First-principles data

| compound | space group | theory | result | observed |
|---|---|---|---|---|
| Zr₂N₂S | P3̄m1 | r2SCAN+SOC | volume 14.6 Å³ per atom | volume = 14.43 Å³/atom (diffraction) |
| In₂Al₃PAs₄ | R3m | DFT-HSE06 | calculated widest gap near the Fermi level 1.403 eV; calculated gap between filled and empty levels 1.403 eV | - |